{"compound": "Li2FeCo3O8", "space_group": "R3m", "method": "DFT (PBE)", "remark": "doubtful", "net spin moment [μB per atom]": 0.21}
{"compound": "Hf3Ti2Ga3", "space_group": "P63/mcm", "system": "+2.4% biaxial strain in the (0001) plane, other dimensions held", "method": "revPBE", "remark": "doubtful: the average over energy may be far from the value at the Fermi level itself, and can even change the other way", "mean density of states in a window of roughly ±0.4 eV centred on E_F [states/eV per atom]": 0.924}
{"compound": "TaSe₂", "system": "sheet", "method": "DFT (r2SCAN)", "work function φ [eV]": 5.53}
{"compound": "SnS₂", "space_group": "Fd-3m", "system": "-0.8% [111] uniaxial strain", "method": "DFT (PBE)", "harmonic average of the effective mass of holes over crystal directions [m_e]": 0.779}
{"compound": "Hf₃Zr₃Al₂N₂", "space_group": "Amm2", "system": "biaxial ε_∥ = +1.2%, (100) plane", "method": "DFT (PBEsol)", "average volume per atom [A^3/atom]": 17.0}
{"compound": "MgH₂", "space_group": "P4₂/mnm", "system": "at p = 16 GPa", "method": "DFT (r2SCAN)", "calculated energy band gap [eV]": 4.40}
{"compound": "wurtzite AlSb", "space_group": "P63mc", "method": "r2SCAN+D4", "lowest Γ-point phonon frequency excluding acoustic modes (imaginary reported as negative) [cm-1]": 51.28}
{"compound": "Li₈CoO₆", "space_group": "P6₃cm", "system": "+1% [0001] uniaxial strain", "method": "DFT (PBE)", "remark": "doubtful", "net spin moment [μB per atom]": 0.07}
{"compound": "Co4N", "space_group": "Pm-3m", "method": "DFT (r2SCAN)", "net spin moment [μB per atom]": 1.33}
{"compound": "Mg₂ZrO₄", "space_group": "Fd-3m", "method": "WC", "m_e* [m_e]": 0.39}
{"compound": "Ga₅AlP₆", "space_group": "C222", "system": "biaxial ε_∥ = -2.4%, (001) plane", "method": "DFT (PBEsol)", "m_e* [m_e]": 0.33}
{"compound": "TiSiO4", "space_group": "P2", "method": "DFT (LDA)", "remark": "doubtful: it includes the strain energy of another functional's geometry", "formation energy from the elements [eV per atom]": -3.07}
{"compound": "PbSnZr2O6", "space_group": "P4/mmm", "method": "DFT (PBEsol)", "average volume per atom [A^3/atom]": 14.2}
{"compound": "TaNbC", "space_group": "P3m1", "system": "biaxial ε_∥ = +1.5%, (11-20) plane", "method": "DFT (PBEsol)", "average volume per atom [A^3/atom]": 14.0}
{"compound": "Ga3PAs2", "space_group": "P3m1", "system": "on the lattice of In3PAs2", "method": "GFN1-xTB (tight binding)", "C44 [GPa]": 22.75, "VRH Poisson's ratio": 0.155, "polycrystalline P-wave velocity [km s⁻¹]": 3.876, "v_t (polycrystal) [km s⁻¹]": 2.476, "Debye temperature from elastic constants [K]": 268.3}
{"compound": "Sc₂Y₃GaN₆", "space_group": "P4mm", "method": "revPBE", "remark": "doubtful: it includes the strain energy of another functional's geometry", "formation energy from the elements [eV per atom]": -1.51}
{"compound": "CaAl2ZrO6", "space_group": "R32", "system": "on the lattice of CaAl2TiO6", "method": "DFT (PBEsol)", "calculated min. direct gap [eV]": 3.811}
{"compound": "NiTi₂", "space_group": "Fm-3m", "method": "DFT (PBEsol)", "mean density of states in a window of roughly ±0.2 eV centred on E_F [states/eV per atom]": 1.770, "avg. Fermi velocity v_F [10⁵ m/s]": 2.032}
{"compound": "Mg₂CdZn₂Te₅", "space_group": "Imm2", "system": "biaxial ε_∥ = +0.75%, (010) plane", "method": "PBE0+D3(BJ)-ATM", "calculated min. direct gap [eV]": 2.866}
{"compound": "CsCl-type NiSi", "method": "RPBE", "average volume per atom [A^3/atom]": 11.8, "lab value": "NiSi (Pnma): volume 12.10 Å³/atom (diffraction)"}
{"compound": "4H-SiC", "space_group": "P63mc", "system": "+1.5% biaxial strain in the (0001) plane", "method": "Vashishta (force field)", "strain energy per atom [meV atom⁻¹]": 6.286, "half-trace of the in-plane stress tensor (compression negative) [GPa]": 6.332}
{"compound": "CaSi₂", "space_group": "I4₁/amd", "method": "DFT (PBEsol)", "mean density of states in a window of roughly ±0.2 eV centred on E_F [states/eV per atom]": 0.262, "Drude plasma energy ħω_p averaged over directions [eV]": 4.041, "in-plane Drude plasma frequency [eV]": 4.414, "Drude ħω_p (c-axis component) [eV]": 3.167, "directionally averaged resistivity–mean free path product [10⁻¹⁶ Ω m²]": 21.62, "basal-plane resistivity scaling figure of merit (ρ_0λ) [10⁻¹⁶ Ω m²]": 18.90}
{"compound": "Cd₄SSe₃", "space_group": "Cm", "method": "HSE06@PBE", "calculated energy band gap [eV]": 1.54}
{"compound": "L10 FePd", "method": "MACE-MPA-0 (machine-learned potential)", "average volume per atom [A^3/atom]": 14.0}